Simulation summary

Within r2SCAN meta-GGA, a SnCuAg2(0 1 0) slab in P2_1/m, no. 11 (9.1 Å film) is found to have a work function of 4.53 eV. a TiN(1 1 0) slab (5.9 Å film) was studied in revPBE, where its work function equals 2.83 eV. When TiN (Fm-3m) is measured, the work function is 3.75 eV. The point defect P_S in a sheet of TiHfS2Se2 (1 in 12) was studied in r2SCAN meta-GGA, where its work function equals 6.21 eV. a NbTa2C2Si(1 1 0) slab in I4mm, no. 107 (6.6 Å film) was studied in r²SCAN+rVV10, where its work function equals 4.45 eV. Within DFT-LDA, a two-dimensional crystal of SnTiSe4 in P2/m, no. 10 (4 layers) is found to have a work function of 5.98 eV. a Si2CGe(0 1 0) slab in Cm, no. 8 (5.1 Å film) was studied in DFT (PBEsol), where its work function equals 5.13 eV. Within DFT (PBEsol), the (010) surface of WRuO4 in Cmmm (6.8 Å film) is found to have a work function of 5.52 eV. Within DFT (PBE), a Fe3Re(0001) slab in P6_3/mmc, no. 194 (8.0 Å film) (remark: doubtful) is found to have a work function of 5.13 eV. a Nb2TaC3(0 0 1) slab in Immm, no. 71 (14.3 Å film) was studied in DFT (PBE), where its work function equals 3.83 eV. Within DFT (PBEsol), the (11-20) surface of Cu5Zn2 in R-3m (6.6 Å film) is found to have a work function of 3.92 eV. a Ta2HfGe2Si4(0 0 1) slab in C222, no. 21 (6.7 Å film) was studied in WC, where its work function equals 4.55 eV. Within DFT (PBE), an IrMn2Mg(1 0 0) slab in Ama2, no. 40 (6.7 Å film) (remark: not the ground state) is found to have a work function of 4.17 eV. Within PBE+D3(BJ), a two-dimensional crystal of HfTe2 in P-3m1, no. 164 (4 layers) is found to have a work function of 4.75 eV. A two-dimensional crystal of TiZrTe3Se was studied in r²SCAN+SOC, where its work function equals 4.97 eV. Within DFT (PBE), a rock-salt LaSe(0 0 1) slab in Fm-3m, no. 225 (12.2 Å film) is found to have a work function of 2.46 eV. Within DFT (PBE), a PbGeSi4(11-20) slab in P3m1, no. 156 (4.1 Å film) is found to have a work function of 4.55 eV. Within DFT (PBEsol), an Al2CoRu(1 1 0) slab in P4/mmm, no. 123 (6.2 Å film) is found to have a work function of 4.90 eV. A two-dimensional crystal of YCl was studied in DFT (PBEsol), where its work function equals 4.73 eV. A two-dimensional crystal of TaS2 in R-3m, no. 166 (2 layers) was studied in PBE+D3(BJ), where its work function equals 5.07 eV. Measurements on TaS2 (P63/mmc) find a work function of 5.6 eV. an epsilon-Fe(11-20) slab (7.3 Å film) was studied in PW91 (remark: doubtful), where its work function equals 4.51 eV. In experiments on Fe (Im-3m), the work function is 4.4 eV (photoelectric). The (010) surface of Hf2ZrCN2 in Imm2 (4.6 Å film) was studied in DFT (PBE), where its work function equals 2.52 eV. Within DFT (PBEsol), an α-Ti(0001) slab (9.2 Å film) is found to have a work function of 4.55 eV. Experiment gives it a work function of 4.45 eV ((0001) face). Within DFT (PBE), a WTaO4(1 0 0) slab in Cmmm, no. 65 (3.5 Å film) is found to have a work function of 6.00 eV. A (100)-oriented film of MgBaGe (about 12 Å thick) was studied in DFT (PBEsol), where its work function equals 2.99 eV. The (100) surface of perovskite YTiO3 in Pnma (11.4 Å film) was studied in DFT (PBEsol), where its work function equals 2.97 eV. Within DFT (PBE), a NbTaN2(1 0 0) slab in Imm2, no. 44 (5.9 Å film) is found to have a work function of 4.19 eV. The (110) surface of PtAgCuZn in Pmm2 (8.9 Å film) was studied in optB88-vdW (remark: doubtful: the k-mesh, or the interpolation on it, may be too coarse), where its work function equals 5.13 eV. an orthorhombic NiGe(0 0 1) slab in Pnma, no. 62 (11.7 Å film) was studied in DFT (PBE), where its work function equals 4.40 eV. an AlCu3(0 0 1) slab in Pmmn, no. 59 (13.7 Å film) was studied in r2SCAN meta-GGA, where its work function equals 4.49 eV. a RhTi(11-20) slab in R-3m, no. 166 (5.9 Å film) was studied in DFT (PBEsol), where its work function equals 3.93 eV. Within r2SCAN meta-GGA, a Cd3Nb(1 1 1) slab in Pm-3m, no. 221 (7.3 Å film) is found to have a work function of 4.13 eV. Within optB88-vdW, the (100) surface of orthorhombic PtSi in Pnma (5.6 Å film) is found to have a work function of 5.19 eV. Experiment gives PtSi (Pnma) a work function of 5.4 eV (300 K).